Ga2 Ru1 [Fddd], (001) plane strained biaxially by +1% | DFT-HSE06 | computed minimum vertical band gap 1.518 eV | strain energy per atom 2.372 meV/atom | mean in-plane stress σ_∥ (positive = tensile) 2.961 GPa
SiO2 [P6222], -1.2% uniaxial strain along [0001] | M05-2X | computed minimum vertical band gap 10.98 eV [experimental value: unstrained SiO2 (P42/mnm): optical gap 8.75 eV (single crystal, 290 K, optical absorption threshold)]
Co1 Ni2 Si4 Zr1 [Pmm2] | OFR2 | near-Fermi-level density of states (DOS, window half-width ≈ 0.2 eV) 0.500 states/eV per atom
UO3 (uranic oxide) [P212121], [100]–[010] shear strain: +3.6% | DFT-r2SCAN (remark: doubtful: two programs disagree under PBEsol) | average distance from each atom to its closest neighbor 1.933 Å | minimum distance from U to its nearest neighbors 1.836 Å | longest U bond length in the first coordination shell 1.870 Å
As3 Sc2 Zr1 [I4/mmm] | PET-OMat-S (machine-learned potential) | G_Hill 54.72 GPa | Hill-averaged Young's modulus 138.0 GPa | elastic tensor component C11 164.6 GPa | elastic tensor component C12 90.03 GPa | elastic tensor component C13 33.48 GPa | elastic tensor component C33 224.5 GPa
C3H5ClN2Se [P21/c] | r²SCAN+D3(BJ) | formation energy per atom -0.14 eV/atom
Cu4 In1 La1 [Cmmm] | DFT-PBEsol | near-Fermi-level density of states (DOS, window half-width ≈ 0.2 eV) 0.531 states/eV per atom
Ag2 Al1 Ti1 [Fm-3m], same cell size and shape as TiCu2Al | DFT-PBEsol | near-Fermi-level density of states (DOS, window half-width ≈ 0.2 eV) 0.521 states/eV per atom | average v_F 4.477 10⁵ m/s | G_Hill 63.08 GPa | Hill-averaged Young's modulus 176.8 GPa | elastic tensor component C11 315.0 GPa | elastic tensor component C12 291.2 GPa
As1 Au1 Se2 Y4 [P2/m] | DFT-r2SCAN | near-Fermi-level density of states (DOS, window half-width ≈ 0.2 eV) 0.534 states/eV per atom
Pt3AuGa4 [P4/mmm] | DFT-r2SCAN | volumetric mass density 14.32 g/cm3 | average distance from each atom to its closest neighbor 2.702 Å | unit cell dimension a 3.213 Å | c-axis length 11.92 Å | average distance from the Ga site to its 12 nearest neighbors 2.842 Å
B1 Hf1 Rh3 [Pm-3m] | DFT-PBEsol | K_0 248 GPa
Ga1 Ni1 Zr2 [P4/mmm] | DFT-PBEsol | formation energy per atom -0.46 eV/atom
Ba1 Co1 O6 Pb1 U1 [I-4m2] | DFT-HSE06 (remark: doubtful: the run may have ended in a false, metastable or unconverged electronic or spin state) | computed energy gap 3.27 eV
Cd1 Fe1 Ir2 [Fm-3m] | PBEsol+SOC | near-Fermi-level density of states (DOS, window half-width ≈ 0.2 eV) 0.541 states/eV per atom | highest spin moment of any atom 3.129 μB | maximum magnitude of the site-projected orbital moment 0.113 μB
MnFeGe [P63/mmc] | PBEsol+SOC | computed energy gap 0.00 eV
Tl3ErV2O8 [P-3m1] | DFT-r2SCAN | highest spin moment of any atom 2.927 μB